crystal  space group  system  theory  remark  result  experiment
Mg2AsI  R3m  under 2 GPa pressure  PET-OMAD-S (machine-learned potential)  -  lowest optical phonon frequency at Γ (imaginary shown as negative) 37.23 cm^-1  -
rocksalt ScS  Fm-3m  +3% (111) biaxial strain  PET-OMat-S (machine-learned potential)  -  lowest optical phonon frequency at Γ (imaginary shown as negative) 288.7 cm^-1  -
Ti2NbHfSi4  Pmmm  -  PET-OMat-S (machine-learned potential)  -  lowest optical phonon frequency at Γ (imaginary shown as negative) -73.89 cm^-1  -
AgAlTe2  P-3m1  +1.5% (0001) biaxial strain  PBEsol  -  lowest optical phonon frequency at Γ (imaginary shown as negative) 58.61 cm^-1  -
B2NSb  P-6m2  -  rev-vdW-DF2  -  lowest optical phonon frequency at Γ (imaginary shown as negative) -326.3 cm^-1  -
Si2GeSn  P-4m2  +2.4% (001) biaxial strain  GFN1-xTB (tight binding)  -  lowest optical phonon frequency at Γ (imaginary shown as negative) 48.30 cm^-1  -
CuPt-ordered GaAlAs2  R3m  +0.75% uniaxial strain along [0001]  PET-OMat-S+D3(BJ) (machine-learned potential)  -  lowest optical phonon frequency at Γ (imaginary shown as negative) 61.28 cm^-1  -
hexagonal-diamond Ge  P63/mmc  under 1.5 GPa pressure  Tersoff (force field)  -  lowest optical phonon frequency at Γ (imaginary shown as negative) 111.4 cm^-1  -
InBN2  R3m  -  PET-OMat-S (machine-learned potential)  -  lowest optical phonon frequency at Γ (imaginary shown as negative) 160.4 cm^-1  -
wurtzite ZnSe  P63mc  +1% (0001) biaxial strain  PBEsol  -  lowest optical phonon frequency at Γ (imaginary shown as negative) 52.42 cm^-1  -
HfTe2  -  2D form  PBE+D3(BJ)  doubtful  lowest optical phonon frequency at Γ (imaginary shown as negative) 93.45 cm^-1  -
3R graphite (C)  -  -0.75% (0001) biaxial strain  GFN1-xTB (tight binding)  -  lowest optical phonon frequency at Γ (imaginary shown as negative) 754.5 cm^-1  -
Nb4AsP3  Cm  -  PET-MAD-S 1.6 (machine-learned potential)  -  lowest optical phonon frequency at Γ (imaginary shown as negative) 153.0 cm^-1  -
InBPAs  Pmm2  -  PET-MAD-S 1.6 (machine-learned potential)  -  lowest optical phonon frequency at Γ (imaginary shown as negative) 106.6 cm^-1  -
SiO2  P6222  +1% uniaxial strain along [0001]  Vashishta (force field)  -  lowest optical phonon frequency at Γ (imaginary shown as negative) -98.96 cm^-1  -
InGa2P3  P3m1  +1% (0001) biaxial strain  PBEsol  -  lowest optical phonon frequency at Γ (imaginary shown as negative) 55.36 cm^-1  -
InTe  R3m  on the lattice of InSe  LDA  -  lowest optical phonon frequency at Γ (imaginary shown as negative) 37.04 cm^-1  -
inverse perovskite Ti3InN  -  uniaxial strain ∥ [110]: +1.5%  SevenNet-0+D3(BJ) (machine-learned potential)  -  lowest optical phonon frequency at Γ (imaginary shown as negative) 148.1 cm^-1  -
AlYO3  P3m1  -1% biaxial strain in the (0001) plane  PBEsol  -  lowest optical phonon frequency at Γ (imaginary shown as negative) 138.3 cm^-1; ε_∞ (isotropic average) 4.042  unstrained AlYO3 (orthorhombic distorted perovskite (Pbnm), Pnma): electronic permittivity 3.625 (single crystal, along b, 300 K, spectroscopic ellipsometry)
Na2Pt  P63/mmc  +0.5% (10-10) biaxial strain  MACE-MPA-0 (machine-learned potential)  -  lowest optical phonon frequency at Γ (imaginary shown as negative) -34.94 cm^-1  -
Sc6BSnSi  P-6  -  PET-OMat-S (machine-learned potential)  -  lowest optical phonon frequency at Γ (imaginary shown as negative) 81.34 cm^-1  -
CdZnSe2  P3m1  -  PBE  -  lowest optical phonon frequency at Γ (imaginary shown as negative) 24.34 cm^-1  -
CoAl5  R-3c  -  MACE-MPA-0 (machine-learned potential)  -  lowest optical phonon frequency at Γ (imaginary shown as negative) -26.24 cm^-1  -
antifluorite Mg2Sn  Fm-3m  under 2 GPa pressure  PBEsol  -  lowest optical phonon frequency at Γ (imaginary shown as negative) 208.0 cm^-1  -
Mg4CdHgAs4  Pm  -  MACE-MPA-0 (machine-learned potential)  -  lowest optical phonon frequency at Γ (imaginary shown as negative) 28.64 cm^-1  -
WTiO4  Cmmm  -  MACE-MPA-0 (machine-learned potential)  doubtful: it relaxed to a cell whose proportions differ from the given one's by over 8%  lowest optical phonon frequency at Γ (imaginary shown as negative) -140.1 cm^-1  -
Li2Eu  Fd-3m  -  PET-OMat-S (machine-learned potential)  -  lowest optical phonon frequency at Γ (imaginary shown as negative) 61.58 cm^-1  -
sinoite (Si2N2O)  -  +1% uniaxial deformation along [001], cell otherwise fixed  PBE  -  lowest optical phonon frequency at Γ (imaginary shown as negative) 167.9 cm^-1; ε_∞ (isotropic average) 3.360; long-wavelength refractive index n_∞ averaged over polarisation directions 1.833  unstrained Si2N2O (sinoite, Cmc21): refractive index 1.855 (at 589 nm, middle principal value)
InScSTe2  -  2D form, isotropic in-plane strain of +2%  LDA  -  lowest optical phonon frequency at Γ (imaginary shown as negative) 10.76 cm^-1  -
CoB  Cmcm  +2.4% uniaxial deformation along [100], cell otherwise fixed  PBE  -  lowest optical phonon frequency at Γ (imaginary shown as negative) 170.7 cm^-1  -
InGaZnO4  R3m  -  PBE  -  lowest optical phonon frequency at Γ (imaginary shown as negative) 85.95 cm^-1  -
PbZrO3  Amm2  -1.5% (100) biaxial strain  PET-MAD-S 1.6 (machine-learned potential)  -  lowest optical phonon frequency at Γ (imaginary shown as negative) -86.51 cm^-1  -